{"compound": "GaS (gallium monosulfide)", "space_group": "R-3m", "system": "+2.4% biaxial strain parallel to (0001)", "method": "LDA", "remark": "without LO-TO splitting", "highest-frequency Γ mode without LO–TO splitting [cm⁻¹]": 349, "experiment": "GaS (3R rhombohedral R-3m): highest zone-centre phonon 362 cm⁻¹ (film, Raman)"}
{"compound": "TaS2 (tantalum disulphide)", "system": "freestanding sheet, biaxial in-plane strain ε = +3.2%", "method": "PET-MAD-S 1.6 (machine-learned potential)", "energy difference ΔE with respect to the unstrained lattice [meV per atom]": 16.90, "average in-plane stress (tensile positive) [N/m]": 2.649}
{"compound": "manganese nickel phosphide (MnNiP)", "space_group": "P-62m", "system": "+3% biaxial strain parallel to (0001)", "method": "PBEsol", "density of states N(E) averaged over approximately EF ± 0.2 eV [states/eV per atom]": 0.684, "spin polarization near the Fermi level [%]": -71.25, "max. atomic spin moment ms [μ_B]": 2.214}
{"compound": "ZrGeSb", "space_group": "P4/nmm", "system": "+4.5% shear, axes [100] and [001]", "method": "PBEsol", "density of states N(E) averaged over approximately EF ± 0.2 eV [states/eV per atom]": 0.349, "energy difference ΔE with respect to the unstrained lattice [meV per atom]": 10.77, "shear stress component [GPa]": 3.802}
{"compound": "intermetallic Ni2CuIn", "space_group": "F-43m", "method": "AM05", "remark": "doubtful: it includes the strain energy of another functional's geometry", "formation energy [eV per atom]": 0.0}
{"compound": "strontium ruthenium lead oxide (Sr2RuPbO6)", "space_group": "I4/m", "method": "MACE-MPA-0 (machine-learned potential)", "remark": "without LO-TO splitting", "highest-frequency Γ mode without LO–TO splitting [cm⁻¹]": 470}
{"compound": "SiGe", "space_group": "Pm", "method": "PBEsol", "cell volume per atom [Å3/atom]": 21}
{"compound": "B1 germanium carbide", "method": "revPBE", "Fermi-surface average of vF [10⁵ m/s]": 7.109}
{"compound": "mercury zinc telluride (HgZnTe2)", "space_group": "C2/m", "method": "PBEsol+D3(BJ)", "formation energy [eV per atom]": 0.0}
{"compound": "palladium nickel silicide (PdNiSi2)", "space_group": "Pmc2_1", "method": "PBE", "a [angstrom]": 3.396, "unit-cell parameter b [angstrom]": 5.931, "unit-cell edge length c [angstrom]": 5.411, "volumetric mass density [g/cm^3]": 6.744, "average nearest-neighbor distance [angstrom]": 2.349}
{"compound": "hafnium platinum sulfide (HfPtS4)", "space_group": "P2/m", "system": "uniaxial [001] strain of -3%", "method": "PBE+D3(BJ)", "conduction-band effective mass [mₑ]": 0.44}
{"compound": "hafnium germanide (HfGe)", "space_group": "F-43m", "system": "cell parameters taken from PbGe", "method": "PBE", "remark": "without LO-TO splitting", "highest-frequency Γ mode without LO–TO splitting [cm⁻¹]": 155}